compound  space group  case  experiment  theory  result
Ni3Si  Pm-3m  -  -  r2SCAN meta-GGA  ν (Hill average) 0.288; polycrystalline longitudinal sound velocity 6.949 km s⁻¹; transverse sound velocity vt of the polycrystalline aggregate 3.795 km s⁻¹; elastic-constant Debye temperature TD 577.0 K
Mo3Pd  Pm-3m  on the lattice of Mo3Ni  -  DFT (PBEsol)  ν (Hill average) 0.333; polycrystalline longitudinal sound velocity 6.758 km s⁻¹; transverse sound velocity vt of the polycrystalline aggregate 3.385 km s⁻¹; elastic-constant Debye temperature TD 468.6 K
B1 CdS  -  -  CdS (P63mc): longitudinal speed of sound 4.5 km/s (300 K); CdS (hexagonal, P63mc): Poisson's ratio 0.38 (polycrystal, 293 K), Debye temperature 215 K; CdS (wurtzite, P63mc): transverse speed of sound 1.84 km/s  PBE+D3  ν (Hill average) 0.291; polycrystalline longitudinal sound velocity 4.755 km s⁻¹; transverse sound velocity vt of the polycrystalline aggregate 2.581 km s⁻¹; elastic-constant Debye temperature TD 314.0 K
Cs2MnCl6  Fm-3m  -  -  DFT (PBEsol)  ν (Hill average) 0.270; polycrystalline longitudinal sound velocity 2.478 km s⁻¹; transverse sound velocity vt of the polycrystalline aggregate 1.391 km s⁻¹; elastic-constant Debye temperature TD 150.5 K
rock-salt HfC  -  -  Poisson's ratio 0.18 (298 K), Debye temperature 553 K (from elastic constants, per gram-atom of alloy)  DFT (PBE)  ν (Hill average) 0.198; polycrystalline longitudinal sound velocity 6.217 km s⁻¹; transverse sound velocity vt of the polycrystalline aggregate 3.817 km s⁻¹; elastic-constant Debye temperature TD 538.4 K
RbGeI3  Pm-3m  -  -  r2SCAN meta-GGA  ν (Hill average) 0.253; polycrystalline longitudinal sound velocity 2.909 km s⁻¹; transverse sound velocity vt of the polycrystalline aggregate 1.672 km s⁻¹; elastic-constant Debye temperature TD 159.4 K
AlSb  F-43m  -  Poisson's ratio 0.268 (isotropic average of measured elastic constants), Knoop hardness 400 kgf/mm², longitudinal speed of sound 4.85 km/s (298 K), transverse speed of sound 2.84 km/s, Debye temperature 292 K (referred to 0 K)  DFT (PBEsol)  ν (Hill average) 0.272; calculated Vickers hardness (empirical relation) 4.386 GPa; polycrystalline longitudinal sound velocity 4.679 km s⁻¹; transverse sound velocity vt of the polycrystalline aggregate 2.618 km s⁻¹; elastic-constant Debye temperature TD 281.9 K
KH  Fm-3m  -  -  r2SCAN meta-GGA  ν (Hill average) 0.195; polycrystalline longitudinal sound velocity 4.493 km s⁻¹; transverse sound velocity vt of the polycrystalline aggregate 2.766 km s⁻¹; elastic-constant Debye temperature TD 321.0 K
cubic perovskite SrTiO3  -  -  Poisson's ratio 0.237, longitudinal speed of sound 8.03 km/s (perovskite, isotropic aggregate), transverse speed of sound 4.78 km/s (perovskite structure, polycrystal), Debye temperature 689.6 K (perovskite, cubic, 298 K, from elastic constants, Hill average of single-crystal constants, ultrasonic pulse)  DFT (PBEsol)  ν (Hill average) 0.238; polycrystalline longitudinal sound velocity 8.141 km s⁻¹; transverse sound velocity vt of the polycrystalline aggregate 4.773 km s⁻¹; elastic-constant Debye temperature TD 691.5 K
zinc-blende SiC  -  -  Poisson's ratio 0.19 (β), Vickers hardness 2550 kgf/mm² (β, ceramic, 2 kgf load, hot pressed), longitudinal speed of sound 11.2 km/s (cubic), Debye temperature 1200 K (3C); SiC (phase not stated): transverse speed of sound 7.27 km/s  DFT (PBE)  ν (Hill average) 0.164; calculated Vickers hardness (empirical relation) 27.92 GPa; polycrystalline longitudinal sound velocity 12.07 km s⁻¹; transverse sound velocity vt of the polycrystalline aggregate 7.655 km s⁻¹; elastic-constant Debye temperature TD 1143 K
GeSnO3  Pm-3m  -  -  DFT (PBE)  ν (Hill average) 0.297; polycrystalline longitudinal sound velocity 6.458 km s⁻¹; transverse sound velocity vt of the polycrystalline aggregate 3.471 km s⁻¹; elastic-constant Debye temperature TD 486.5 K
B3 BeS  -  -  -  DFT (PBEsol)  ν (Hill average) 0.222; polycrystalline longitudinal sound velocity 8.770 km s⁻¹; transverse sound velocity vt of the polycrystalline aggregate 5.241 km s⁻¹; elastic-constant Debye temperature TD 713.5 K
K4SnTe4  P-43m  -  -  DFT (PBEsol)  ν (Hill average) 0.313; polycrystalline longitudinal sound velocity 2.412 km s⁻¹; transverse sound velocity vt of the polycrystalline aggregate 1.258 km s⁻¹; elastic-constant Debye temperature TD 122.2 K
Hf4Zr2CS5  Cm  -  -  MACE-MPA-0 (machine-learned potential)  ν (Hill average) 0.283; polycrystalline longitudinal sound velocity 4.720 km s⁻¹; transverse sound velocity vt of the polycrystalline aggregate 2.595 km s⁻¹; elastic-constant Debye temperature TD 334.8 K
Na2CdGe  F-43m  -  -  r²SCAN+SOC  ν (Hill average) 0.267; polycrystalline longitudinal sound velocity 3.675 km s⁻¹; transverse sound velocity vt of the polycrystalline aggregate 2.072 km s⁻¹; elastic-constant Debye temperature TD 248.8 K
fluorite-type SrCl2  Fm-3m  -  Poisson's ratio 0.313 (fluorite, 300 K, Hill average of single-crystal constants, pulse ultrasonic elastic constants), longitudinal speed of sound 4.307 km/s (fluorite, 300 K, Hill average from single-crystal constants, resonance), transverse speed of sound 2.178 km/s (fluorite, 300 K, Hill average from single-crystal constants, resonance), Debye temperature 224 K (fluorite, calorimetric, from low-temperature specific heat)  DFT (PBE)  ν (Hill average) 0.327; polycrystalline longitudinal sound velocity 4.131 km s⁻¹; transverse sound velocity vt of the polycrystalline aggregate 2.094 km s⁻¹; elastic-constant Debye temperature TD 227.0 K
rock-salt MgS  -  -  -  DFT (PBEsol)  ν (Hill average) 0.216; polycrystalline longitudinal sound velocity 7.504 km s⁻¹; transverse sound velocity vt of the polycrystalline aggregate 4.516 km s⁻¹; elastic-constant Debye temperature TD 574.0 K
vacancy-ordered double perovskite Cs2SnCl6  -  -  -  DFT (PBE)  ν (Hill average) 0.278; polycrystalline longitudinal sound velocity 2.426 km s⁻¹; transverse sound velocity vt of the polycrystalline aggregate 1.345 km s⁻¹; elastic-constant Debye temperature TD 138.3 K
CsCl-type LiAu  Pm-3m  -  -  DFT (PBE)  ν (Hill average) 0.405
ScRh  Pm-3m  on the lattice of YRh  unstrained ScRh (CsCl type, Pm-3m): Debye temperature 409 K (calorimetric, extrapolated to 0 K)  DFT-LDA  ν (Hill average) 0.294; polycrystalline longitudinal sound velocity 4.094 km s⁻¹; transverse sound velocity vt of the polycrystalline aggregate 2.210 km s⁻¹; elastic-constant Debye temperature TD 276.2 K
Si  -  -  Poisson's ratio 0.27 (diamond, single crystal, 300 K), Knoop hardness 1150 kgf/mm² (cubic, 298 K), longitudinal speed of sound 8430 m/s, or 8.43 km/s, transverse speed of sound 5.84 km/s, Debye temperature 625 K (diamond type)  DFT (PBE)  ν (Hill average) 0.209; calculated Vickers hardness (empirical relation) 9.618 GPa; polycrystalline longitudinal sound velocity 8.691 km s⁻¹; transverse sound velocity vt of the polycrystalline aggregate 5.271 km s⁻¹; elastic-constant Debye temperature TD 635.3 K
ScIn3  Pm-3m  on the lattice of LaIn3  -  DFT (PBEsol)  ν (Hill average) 0.330; polycrystalline longitudinal sound velocity 2.545 km s⁻¹; transverse sound velocity vt of the polycrystalline aggregate 1.282 km s⁻¹; elastic-constant Debye temperature TD 144.4 K
spinel ZnIn2O4  Fd-3m  -  -  PBEsol+D3  ν (Hill average) 0.330; polycrystalline longitudinal sound velocity 5.922 km s⁻¹; transverse sound velocity vt of the polycrystalline aggregate 2.980 km s⁻¹; elastic-constant Debye temperature TD 426.0 K
ScAs  Fm-3m  on the lattice of ScSb  -  DFT (PBE)  ν (Hill average) 0.150; polycrystalline longitudinal sound velocity 4.246 km s⁻¹; transverse sound velocity vt of the polycrystalline aggregate 2.725 km s⁻¹; elastic-constant Debye temperature TD 302.5 K
beta-GaN  -  -  Knoop hardness 1830 kgf/mm² (zincblende); GaN (P63mc): Poisson's ratio 0.23 (biaxial strain, survey of literature data, x-ray lattice strain), longitudinal speed of sound 7.799 km/s (single crystal, average of measured single-crystal elastic constants), transverse speed of sound 4.444 km/s (single crystal, average of measured single-crystal elastic constants), Debye temperature 600 K (298 K)  DFT (PBEsol)  ν (Hill average) 0.261; calculated Vickers hardness (empirical relation) 16.14 GPa; polycrystalline longitudinal sound velocity 7.355 km s⁻¹; transverse sound velocity vt of the polycrystalline aggregate 4.180 km s⁻¹; elastic-constant Debye temperature TD 615.4 K
elpasolite K2NaYF6  -  -  -  DFT (PBE)  ν (Hill average) 0.278; polycrystalline longitudinal sound velocity 4.561 km s⁻¹; transverse sound velocity vt of the polycrystalline aggregate 2.529 km s⁻¹; elastic-constant Debye temperature TD 322.8 K
LiAg7  Fm-3m  -  -  DFT-LDA  ν (Hill average) 0.350; polycrystalline longitudinal sound velocity 4.150 km s⁻¹; transverse sound velocity vt of the polycrystalline aggregate 1.991 km s⁻¹; elastic-constant Debye temperature TD 266.0 K
BaTaO3  Pm-3m  -  -  DFT (PBE)  ν (Hill average) 0.270; polycrystalline longitudinal sound velocity 5.928 km s⁻¹; transverse sound velocity vt of the polycrystalline aggregate 3.329 km s⁻¹; elastic-constant Debye temperature TD 458.4 K
antiperovskite Sc3AlN  -  -  -  DFT (PBEsol)  ν (Hill average) 0.188; polycrystalline longitudinal sound velocity 8.284 km s⁻¹; transverse sound velocity vt of the polycrystalline aggregate 5.134 km s⁻¹; elastic-constant Debye temperature TD 658.6 K
LiF  Fm-3m  -  Poisson's ratio 0.225, longitudinal speed of sound 7.144 km/s (rock salt, 295 K, adiabatic, Hill average from single-crystal constants, ultrasonic pulse), transverse speed of sound 4.308 km/s (rock salt, 298 K, adiabatic, Hill average from single-crystal constants, ultrasonic pulse), Debye temperature 722 K (single crystal)  r2SCAN meta-GGA  ν (Hill average) 0.196; polycrystalline longitudinal sound velocity 8.153 km s⁻¹; transverse sound velocity vt of the polycrystalline aggregate 5.015 km s⁻¹; elastic-constant Debye temperature TD 828.1 K
rock-salt YSb  -  on the lattice of YBi  -  AM05  ν (Hill average) 0.232; polycrystalline longitudinal sound velocity 4.122 km s⁻¹; transverse sound velocity vt of the polycrystalline aggregate 2.435 km s⁻¹; elastic-constant Debye temperature TD 257.1 K
antifluorite Mg2Sn  -  -  Debye temperature 340 K (from elastic constants, from measured elastic constants)  DFT-LDA  ν (Hill average) 0.230; polycrystalline longitudinal sound velocity 4.836 km s⁻¹; transverse sound velocity vt of the polycrystalline aggregate 2.864 km s⁻¹; elastic-constant Debye temperature TD 324.5 K